Calculated properties

We ran SevenNet-l3i5 (machine-learned potential) on BaSrHfTiO6 [P42/mmc] and found that its bulk modulus is 163 GPa.

When Ge3C [P-4m2] is calculated with PET-OMat-S (machine-learned potential), the bulk modulus is 92 GPa.

We ran PET-OMat-S (machine-learned potential) on TaNbN2 [P-6m2] and found that its bulk modulus is 338 GPa.

We ran PET-OMat-S (machine-learned potential) on NbCo4Ni3Si4 [Pm] and found that its bulk modulus is 190 GPa.

When FeCoB [Ima2] is calculated with PET-OMat-S (machine-learned potential), the bulk modulus is 241 GPa.

When Co3Fe [C2/m] is calculated with PET-OMat-S (machine-learned potential), the bulk modulus is 176 GPa.

In experiments on GaN (P63mc), the bulk modulus is 204 GPa (300 K). When zinc-blende GaN [F-43m] is calculated with DFT-PBE, the bulk modulus is 172 GPa.

We ran SevenNet-0 (machine-learned potential) on Ru2Co3Al5 [P-6m2] and found that its bulk modulus is 112 GPa.

We ran DFT-PBE on LiMg2Zn [Fm-3m] and found that its bulk modulus is 41 GPa.

When ordered Si0.5Sn0.5 [R-3m] is calculated with DFT-PBE, the bulk modulus is 55 GPa.

We ran DFT-PBE on Ga3PAs2 [I-4m2] (at the lattice parameters of In3PAs2) and found that its bulk modulus is 17 GPa.

We ran DFT-PBE on Heusler AlTaRu2 and found that its bulk modulus is 243 GPa.

When Pb2NCl [R-3m] is calculated with PET-MAD-S 1.6 (machine-learned potential), the bulk modulus is 59 GPa.

We ran r2SCAN+D3(BJ) on Li3Ag [Fm-3m] and found that its bulk modulus is 28 GPa.

We ran SevenNet-l3i5 (machine-learned potential) on InAl2Sb3 [P3m1] and found that its bulk modulus is 42 GPa.

In experiments on ZrGeO4 (I41/a), the bulk modulus is 238 GPa. We ran r2SCAN+rVV10 on ZrGeO4 [I-4m2] and found that its bulk modulus is 198 GPa.

When ordered ScIn0.5Al0.5O3 [R3] is calculated with MACE-MPA-0 (machine-learned potential), the bulk modulus is 173 GPa.

Experimentally, Rb (Im-3m) has a bulk modulus of 2.61 GPa (isothermal, diamond anvil cell XRD). When bcc Rb is calculated with DFT-r2SCAN, the bulk modulus is 3 GPa.

We ran CHGNet 0.3.0 (machine-learned potential) on Mn3Co2O5 [R-3m] and found that its bulk modulus is 118 GPa.

We ran DFT-PBEsol on TiHfCN [P4/mmm] and found that its bulk modulus is 270 GPa.

In the lab, C (Fd-3m) shows a bulk modulus of 442 GPa (cubic, 298 K). When cubic diamond (C) is calculated with DFT (LDA), the bulk modulus is 449 GPa.

We ran SevenNet-l3i5 (machine-learned potential) on MgCuO2 [Cm] and found that its bulk modulus is 103 GPa.

When Na3LiS4 [P-3m1] is calculated with SevenNet-l3i5+D3(BJ) (machine-learned potential), the bulk modulus is 31 GPa.

We ran DFT-PBE on GaInSb2 [P3m1] and found that its bulk modulus is 40 GPa.

Experiment gives FeSi (P213) a bulk modulus of 172 GPa (B20, powder, X-ray diffraction in multianvil apparatus). We ran LAK on ε-FeSi [P213] and found that its bulk modulus is 243 GPa.

When KAgVF6 [F-43m] is calculated with PET-OMat-S (machine-learned potential), the bulk modulus is 36 GPa.

When MgAg2Al [Fm-3m] is calculated with DFT-r2SCAN, the bulk modulus is 92 GPa.

We ran PET-MAD-S 1.6 (machine-learned potential) on Nb2Zr2C3N [R-3m] and found that its bulk modulus is 236 GPa.

We ran MACE-MPA-0 (machine-learned potential) on CoPt2NiSi4 [Pm] and found that its bulk modulus is 176 GPa.

When Al3P2As [Imm2] is calculated with DFT (LDA), the bulk modulus is 84 GPa.

We ran PET-OMat-S (machine-learned potential) on Ni4SiTi3 [Pm] and found that its bulk modulus is 162 GPa.

When CsScMo2O8 [P-3m1] is calculated with DFT-PBE, the bulk modulus is 23 GPa.